Computed values

C49-titanium disilicide, single vanadium impurity atom by DFT-PBEsol => solution energy of V on the Ti site -1.10 eV, solution energy of V on the Ti site at saturation 0.68 eV, ΔV per V-for-Ti substitution -3.3 Å3
spinel manganese thiochromite by DFT-r2SCAN => largest atomic magnetic moment 4.14 μ_B, μ_0M_s 0.54 T, lowest energy among non-FM spin configurations, referenced to FM -5 meV per magnetic atom [expt.: ordered moment 4.7 μB (powder, for Mn, 4.2 K, neutron diffraction), saturation moment per atom 0.171 μB (spinel, canted Yafet-Kittel spin structure)]
TiNiIr [P63/mmc] by DFT-r2SCAN => mass per unit volume 12.56 g cm⁻³, energy above the lowest-energy combination of other phases -4 meV atom⁻¹, atomization energy per atom 6.21 eV atom⁻¹, electronic DOS g(EF) 0.60 per eV per atom
tetragonal lead tungstate by DFT-HSE06 => calculated smallest direct gap 4.54 eV [expt.: optical gap 4.2 eV (room-temperature reflectance maximum)]
CuNbSi2 [#129] by DFT-r2SCAN => bulk modulus K 173 GPa
Sc3Pt2In3 [P-62m] by DFT-r2SCAN => mean atomic volume 20 Å^3/atom
La2Ti2O7 [Cmc21] by DFT-r2SCAN => mean atomic volume 13 Å^3/atom [expt.: La2Ti2O7 (P21): volume 12.65 Å³/atom (diffraction)]
K2NiF4-type Ca2SiO4 [I4/mmm], interstitial Li by the study of a defect (r2SCAN, against HSE06's band edges, with one trapped carrier's self-interaction removed) => E_f(defect) at EF = (EV + EC)/2 for the most favorable chemical potentials 1.86 eV, interstitial formation energy at mid-gap (elemental reference) 1.10 eV
(01-12) Co3In2 surface [#166] by DFT-r2SCAN => specific surface energy 1.2 J/m²
monoclinic FeAsO4 [P21/c] by DFT-HSE06 => calculated smallest direct gap 4.14 eV, calculated Eg^SOC 4.13 eV
Th2Ru [I4/mcm] by DFT-r2SCAN => ΔEf -0.3 eV atom⁻¹
(103) Ge2NdNi2 surface [#139] by RPBE => E_ads(O) from RPBE -0.70 eV, RPBE adsorption energy of CO -1.19 eV, O adsorption energy minus CO adsorption energy (RPBE) 0.49 eV